Simulation summary

According to HSE06, tetragonal strontium titanium oxide has a calculated energy band gap of 3.39 eV. In experiments on SrTiO3 (I4/mcm), the band gap is 3.22 eV (perovskite, single crystal, 8 K, photoluminescence).

According to HSE06, MgZn₅Y₄Mn₂ (I4mm, No. 107) has a V/N of 21.3 Å³ per atom.

According to BLYP, wurtzite zinc telluride (P6₃mc, No. 186) ([11̄00], [112̄0] shear strain component = +3.38%) has a calculated energy band gap of 0.90 eV. Experiment gives ZnTe (P63mc) a band gap of 2.3 eV (nanostructure, micro-photoluminescence of single nanowires at room temperature).

According to r²SCAN, Ti₄PdAu (Cmmm, No. 65) has a lowest zone-centre optic mode frequency (negative when imaginary) of -43.68 cm-1.

According to HSE06, Zr₂InN MAX phase ((0001) biaxial strain, ε_∥ = +1.5%, ε_⊥ = 0) has a lowest zone-centre optic mode frequency (negative when imaginary) of 63.94 cm-1.

At the HSE06 level, Eu₂Cu₂In (Immm, No. 71) shows an E_form of -0.27 eV per atom.

At the PET-OMat-S (machine-learned potential) level, K₂CaTiS₄ (P2/m, No. 10) shows an E_form of -1.47 eV per atom.

At the MACE-MPA-0 (machine-learned potential) level, ThCr2Si2-type SmIr₂Si₂ shows an E_form of -1.08 eV per atom.

According to PBEsol, CaH2 (Fm-3m) has a bulk modulus B of 46 GPa.

According to r²SCAN, WRuIrCo (Pmmm, No. 47) has a ρ(300 K) of 9.7 μΩ cm.

According to PBEsol, Sc4InAl (Amm2) has an electronic density of states near the Fermi level (within about 0.4 eV) of 1.155 states/eV per atom.

At the r²SCAN+D3(BJ) level, SrAgAsO₄ (Cmcm, No. 63) shows a static ε_r of 10.2.

According to PBEsol, Mg₄CdZnSe₆ (P2/m, No. 10) has an E_form of -0.97 eV per atom.

According to r²SCAN, Cu3TaS2Te2 (Cmm2) (at 4 GPa) has a unit-cell edge length a of 7.828 angstrom, a cell parameter along the b axis of 8.006 angstrom, a c of 5.520 angstrom, a volumetric mass density of 6.634 g/cm³, a nearest-neighbor distance averaged over all atoms of 2.368 angstrom and a distance from sulfur to the closest atom in its first coordination shell of 2.308 angstrom.

According to HSE06, SnPbSi₂O₈ (C2/m, No. 12) has a calculated energy band gap of 2.76 eV.

According to r²SCAN, B1 strontium sulphide (uniaxially strained by +1.6% along [111]) has a unit-cell edge length a of 6.062 angstrom, a volumetric mass density of 3.570 g/cm³, a nearest-neighbor distance averaged over all atoms of 3.031 angstrom, a distance from sulfur to the closest atom in its first coordination shell of 3.031 angstrom, a d_max from S to its first coordination shell of 3.031 angstrom and an average strain perpendicular to the loading direction of -0.428 %. When unstrained SrS (NaCl type, Fm-3m) is measured, the density is 3.7 g/cm³. When unstrained SrS (cubic, Fm-3m) is measured, a = 6.02 Å.

According to r²SCAN, Cd2SnSiAs4 (I-4) has a reciprocal of the direction-averaged inverse hole effective mass of 0.115 m0, a G_H of 29.58 GPa, a Hill Young's modulus E_H of 76.47 GPa, a highest Γ-point phonon frequency of the simulation cell of 372.2 cm-1, a Poisson's ratio ν_H in the Hill approximation of 0.293 and a polycrystalline P-wave velocity of 4.350 km s⁻¹.

According to PET-MAD-S 1.6 (machine-learned potential), SnPb₃S₃Se (R3m, No. 160) has an E_form of -0.62 eV per atom.

According to MN15-L, PbAl₂ZrO₆ (P3̄m1, No. 164) has a calculated energy band gap of 0.90 eV.

According to PET-MAD-S 1.6 (machine-learned potential), Pb6S5Se (C2/m) has a lowest zone-centre optic mode frequency (negative when imaginary) of 26.67 cm-1.

According to r²SCAN, SrCuAgSiSSe₃ (P1, No. 1) has a volumetric mass density of 4.970 g/cm³, a nearest-neighbor distance averaged over all atoms of 2.395 angstrom, a unit-cell edge length a of 6.207 angstrom, a cell parameter along the b axis of 6.270 angstrom, a c of 6.277 angstrom and an avg. NN distance at the Si site (4 neighbors) of 2.247 angstrom.

According to LDA, SnGeSi₄ (P3m1, No. 156) (uniaxially strained by +1.6% along [0001]) has an electronic density of states near the Fermi level (within about 0.4 eV) of 0.094 states/eV per atom, an E(ε) − E(0) of 2.766 meV per atom and a uniaxial tensile stress (negative in compression) of 2.471 GPa.

At the LDA level, Pb₆Se₃TeS₂ (C2/m, No. 12) (remark: doubtful: the gap is so narrow that the bands may be crossed or inverted) shows a calculated minimum direct band gap of 0.136 eV.

At the HSE06 level, MnFe2Sn3 (Cmmm) shows a net magnetic moment μ of 1.48 μB/atom.

At the HISS level, Tl₂H₂I₃Br (Fmm2, No. 42) ((001) biaxial strain, ε_∥ = +1%, ε_⊥ = 0) (remark: without LO-TO splitting) shows a highest-frequency Γ mode without LO–TO splitting of 1837 cm-1.

According to PBEsol, Zn₂PN₃ (Cmc2₁, No. 36) (biaxial ε_∥ = +2%, (010) plane) has a V/N of 10.7 Å³ per atom.

According to WC, Ba₄Hf₃O₁₀ (I4/mmm, No. 139) has a calculated minimum direct band gap of 3.632 eV.

At the mBEEF level, Mg₄InGaBi₂N₈ (Pm, No. 6) shows a reciprocal of the direction-averaged inverse hole effective mass of 0.439 m0.

According to HSE06, Mn₂PtPd (P4/mmm, No. 123) (remark: not the ground state) has a polycrystalline transverse sound velocity of 2.179 km s⁻¹ and an elastic Debye temperature θ_D of 292.4 K.

At the PET-OMat-S (machine-learned potential) level, SrScZn₄ (Pmmm, No. 47) shows a V/N of 20.7 Å³ per atom.

At the HSE06 level, tetragonal cuprous mercuric iodide (uniaxially strained by +1.5% along [001]) shows a lowest zone-centre optic mode frequency (negative when imaginary) of 38.58 cm-1.

According to HSE06, Cu₂STe (P4̄m2, No. 115) ((100) biaxial strain, ε_∥ = +2.4%, ε_⊥ = 0) has a calculated energy band gap of 0.00 eV.